Computed values

We ran HSE06 on Sc7In (space group Fm-3m) and found that its formation energy is -0.12 eV per atom.

When tetragonal Ti-Mo-Ni-Pd compound Ti$_8$Mo$_2$NiPd (space group I4/mmm) is calculated with PET-OMat-S (machine-learned potential), the formation energy is -0.19 eV per atom.

When tetragonal Nb-Pt-Al compound NbPt$_2$Al$_3$ (space group P4/mmm) is calculated with PBEsol, the formation energy is -0.74 eV per atom.

We ran MACE-MPA-0 (machine-learned potential) on ScAl4As5 (space group I-4) and found that its formation energy is -0.51 eV per atom.

We ran PBEsol on MoPt2-type VPt2 (space group Immm) and found that its formation energy is -0.57 eV per atom. Experiment gives it a formation enthalpy of -111.6 kJ/mol (direct synthesis calorimetry at 1473 K).

When trigonal Cd$_3$Hg$_3$S$_2$Se$_4$ (space group P$\bar{3}$m1) is calculated with PET-OMat-S (machine-learned potential), the formation energy is -0.26 eV per atom.

When orthorhombic Ca-In-Ga compound Ca$_3$In$_2$Ga (space group Cmmm) is calculated with HSE06, the formation energy is -0.47 eV per atom.

We ran rVV10 on rhombohedral Sc$_2$ZrN$_2$ (scandium zirconium nitride) (space group R$\bar{3}$m) and found that its formation energy is -1.56 eV per atom.

We ran PET-OMat-S (machine-learned potential) on hexagonal Ti-Pb compound Ti$_2$Pb (space group P6$_3$/mmc) and found that its formation energy is -0.03 eV per atom.

We ran WC on Cu3Au-type Pt$_3$Pb and found that its formation energy is -0.05 eV per atom.

We ran r2SCAN+rVV10 on monoclinic ordered Sn$_{0.25}$Ge$_{0.75}$O$_2$ (space group P2/m) and found that its formation energy is -1.88 eV per atom.

When orthorhombic Al$_4$BSb$_5$ (space group Imm2) is calculated with HSE06 (remark: doubtful: it includes the strain energy of another functional's geometry), the formation energy is -0.08 eV per atom.

When tetragonal Mo-Co-Ni-Al compound Mo$_2$Co$_5$NiAl$_4$ (space group I4/mmm) is calculated with SevenNet-l3i5 (machine-learned potential), the formation energy is -0.36 eV per atom.

When V6PdSb (space group Pm-3) is calculated with rSCAN, the formation energy is -0.15 eV per atom.

When rhombohedral Na$_7$NbO$_6$ (sodium niobium oxide) (space group R3) is calculated with LDA (remark: doubtful: it includes the strain energy of another functional's geometry), the formation energy is -1.95 eV per atom.

We ran rev-vdW-DF2 on Al4TiO8 (space group C2/m) (remark: doubtful: it includes the strain energy of another functional's geometry) and found that its formation energy is -3.25 eV per atom.

When BaSrWMoO8 (space group I-4) is calculated with LDA (remark: doubtful: it includes the strain energy of another functional's geometry), the formation energy is -2.92 eV per atom.

When tetragonal MgIn$_2$Se$_4$ (magnesium indium selenide) (space group P$\bar{4}$2m) is calculated with LDA, the formation energy is -0.71 eV per atom.

When trigonal InAl$_3$N$_2$As$_2$ (space group P3m1) is calculated with HSE06 (remark: doubtful: it includes the strain energy of another functional's geometry), the formation energy is -0.35 eV per atom.

We ran SCAN+rVV10 on rhombohedral ZnHfO$_3$ (zinc hafnium oxide) (space group R$\bar{3}$) (remark: doubtful: the cell isn't fully relaxed) and found that its formation energy is -2.94 eV per atom.

When tetragonal Pt$_6$GaGe (platinum gallium germanide) (space group I$\bar{4}$2m) is calculated with PBEsol, the formation energy is -0.41 eV per atom.

When ZnSiN2 (space group R-3m) is calculated with optB88-vdW (remark: doubtful: it includes the strain energy of another functional's geometry), the formation energy is -0.64 eV per atom.

We ran rev-vdW-DF2 on orthorhombic Rb$_2$TlKH$_4$ (rubidium thallium potassium hydride) (space group Cmmm) and found that its formation energy is 0.02 eV per atom.

When tetragonal Y$_2$AgPt$_5$P$_2$ (yttrium silver platinum phosphide) (space group I4mm) is calculated with PET-MAD-S 1.6 (machine-learned potential), the formation energy is -0.93 eV per atom.

When MoTaS2Se2 (space group P-6m2) is calculated with r2SCAN+D3(BJ), the formation energy is -1.02 eV per atom.

When tetragonal Mg-Ga-Sn compound Mg$_4$GaSn (space group P4/mmm) is calculated with rVV10, the formation energy is -0.11 eV per atom.

When tetragonal ordered ZnSe$_{0.25}$Te$_{0.75}$ (space group P4/mmm) is calculated with MS2 (remark: doubtful: it includes the strain energy of another functional's geometry), the formation energy is -0.18 eV per atom.

We ran PBEsol on rhombohedral AgTlSe$_2$ (silver thallium selenide) (space group R$\bar{3}$m) and found that its formation energy is -0.15 eV per atom.

We ran LDA on orthorhombic Zr-Ti-Cu compound ZrTiCu (space group Imma) (remark: doubtful: it includes the strain energy of another functional's geometry) and found that its formation energy is -0.02 eV per atom.

When trigonal TiWSSe$_3$ (space group P3m1) is calculated with RPA@r2SCAN, the formation energy is -0.92 eV per atom.

When cubic AgZnF$_3$ (silver zinc fluoride) (space group Pm$\bar{3}$m) is calculated with PET-MAD-S 1.6 (machine-learned potential), the formation energy is -2.02 eV per atom.

When rhombohedral Ga$_4$AlSbAs$_4$ (space group R3m) is calculated with MACE-MPA-0 (machine-learned potential), the formation energy is -0.31 eV per atom.